First-principles data

formula, space group, case, measured, functional, remark, result
Zr2ZnGa7, Pmmm, -, -, DFT-PBE, -, density 6.82 g/cm^3; energy relative to competing phases 35 meV/atom; cohesive energy of the solid 3.55 eV per atom; DOS at E_F 0.34 per eV per atom
VNiB, P-62m, -, -, DFT-r2SCAN, -, rigidity modulus 161 GPa; E 404 GPa
Mn2Ir4ZnGa, R-3m, -, -, DFT-PBEsol, -, magnetic polarization (J = μ_0M) from PBEsol 0.00 T
CsAg2F7, C2/c, -, -, "PBEsol, harmonic", -, "softest optical mode frequency at q = 0 in GGA-PBEsol (negative if unstable) 34 cm^-1; highest zone-centre vibrational frequency in PBEsol neglecting LO–TO splitting 586 cm^-1; lowest phonon frequency at cell-doubling q-points (PBEsol, negative if imaginary) 22 cm^-1; largest imaginary phonon frequency from PBEsol (shown as negative, 0 if none) 0 cm^-1; upper edge of the PBEsol phonon spectrum 611 cm^-1; average phonon wavenumber in GGA-PBEsol 230 cm^-1"
La1 O4 Sr1 Ti1, "I4mm, tetragonal", -, -, DFT-r2SCAN, -, maximum local moment m_max 0.53 μB; net magnetization 0.00 T; abs((N_↑ − N_↓)/(N_↑ + N_↓)) at E_F 0.0 %; energy of the lowest non-ferromagnetic order relative to the ferromagnetic state -7 meV per magnetic atom
Ba1 Mn2 Sb2, "I4/mmm, tetragonal", -, -, DFT-PBE, -, density 6.02 g/cm^3; energy relative to competing phases 44 meV/atom; cohesive energy of the solid 3.42 eV per atom
Cs1 I3 Sn1, "R-3, rhombohedral", -, -, DFT-HSE06, -, theoretical VBM–CBM gap 3.49 eV
Cl4 Cr1 Hg1 Zn1, "I-4, tetragonal", -, -, r2SCAN+U, -, maximum local moment m_max 3.33 μB; net magnetization 0.00 T; energy of the lowest non-ferromagnetic order relative to the ferromagnetic state -80 meV per magnetic atom
S1 V1, "P6_3/mmc, hexagonal", -, -, DFT-HSE06, -, HSE06 band gap 2.67 eV
Cr1 Fe1 H1 O5, "C2/c, monoclinic", -, -, r2SCAN+U, -, maximum local moment m_max 3.97 μB; net magnetization 0.00 T; energy of the lowest non-ferromagnetic order relative to the ferromagnetic state -102 meV per magnetic atom
Ca1 Cl1 H1 O1, "P6_3mc, hexagonal", -, -, optB86b-vdW, -, average volume per atom 15.7 A^3/atom
Ge1 V1 Zr1, "P4/nmm, tetragonal", -, -, DFT-PBE, -, average volume per atom 17.0 A^3/atom
O5 Sc2 Tc1, "C2/m, monoclinic", -, -, DFT-HSE06, -, maximum local moment m_max 1.31 μB; net magnetization 0.00 T
Br1 Eu1 N1 Sr1, "P2/m, monoclinic", -, -, DFT-r2SCAN, the magnetic order is undecided, maximum local moment m_max 6.68 μB; net magnetization 0.86 T; abs((N_↑ − N_↓)/(N_↑ + N_↓)) at E_F 100 %; energy of the lowest non-ferromagnetic order relative to the ferromagnetic state 3 meV per magnetic atom
Hf2 La1 Na1 O6, "R3, rhombohedral", -, -, DFT-HSE06, -, theoretical smallest valence-to-conduction band separation at the same k-point 5.74 eV
As3 Hg1 Si5 Tl1, "P3m1, trigonal", -, -, "r2SCAN+rVV10, under hydrostatic pressure", -, B (hydrostatic compression) 17 GPa
NaCaAs, P-62m, -, -, DFT-HSE06, -, average volume per atom 24.4 A^3/atom
Au1 O4 V1, "C2/c, monoclinic", -, -, DFT-r2SCAN, -, net magnetization 0.00 μ_B/atom
Fe1 Ni1 O6 Ra2, "R-3m, rhombohedral", -, -, DFT-r2SCAN, the magnetic order is undecided, net magnetization 0.40 μ_B/atom
Cu2 Li1 Na3 S3, "P4/nmm, tetragonal", -, -, DFT-r2SCAN, -, ΔE_f -0.97 eV per atom
Ce1 O4 P1, "P2_1/m, monoclinic", -, "Ce1 O4 P1 (monazite, P21/c): density = 5.22 g/cm³", r2SCAN+U, -, density 4.99 g/cm^3; energy relative to competing phases 84 meV/atom
Bi3 Cd2 Sn1, "C2/m, monoclinic", -, -, DFT-r2SCAN, -, ΔE_f 0.07 eV per atom
Ag1 Cl6 Cs2 La1, "Fm-3m, cubic", -, -, r2SCAN+rVV10, -, theoretical VBM–CBM gap 3.99 eV
tetragonal CsPb2Cl5, -, -, "optical gap = 4.27 eV (tetragonal layered, optical absorption)", DFT-HSE06, -, theoretical smallest valence-to-conduction band separation at the same k-point 4.95 eV; theoretical band-gap energy (incl. SOC) 4.04 eV
CsCl-type VRu, -, nonmagnetic calculation, -, DFT-r2SCAN, -, ΔE_f -0.28 eV per atom
Cr1 Mn2 O6, "P1, triclinic", -, -, r2SCAN+U, -, average volume per atom 9.8 A^3/atom
cervantite (SbO2), -, -, "density = 6.641 g/cm³ (cervantite, X-ray density); SbO2 (phase not stated): cohesive energy = 4.1853 eV per atom (0 K)", r2SCAN+rVV10, -, density 6.62 g/cm^3; cohesive energy of the solid 4.40 eV per atom
cubic Laves phase ThOs2, -, -, -, DFT-r2SCAN, -, rigidity modulus 29 GPa; E 83 GPa
Ag1 P2, "P2_1/c, monoclinic", -, density = 5.01 g/cm³, r2SCANh, -, theoretical smallest valence-to-conduction band separation at the same k-point 1.37 eV; density 4.97 g/cm^3; energy relative to competing phases -5 meV/atom
Al1 Ba2 Se5 Y1, "P-1, triclinic", -, -, r2SCAN+rVV10, -, average volume per atom 29.2 A^3/atom
Li2BeGeO4, I-4, -, -, DFT-HSE06, -, theoretical VBM–CBM gap 6.53 eV
Ba5 O2 S3, "I4/mmm, tetragonal", -, -, DFT-HSE06, -, theoretical smallest valence-to-conduction band separation at the same k-point 1.45 eV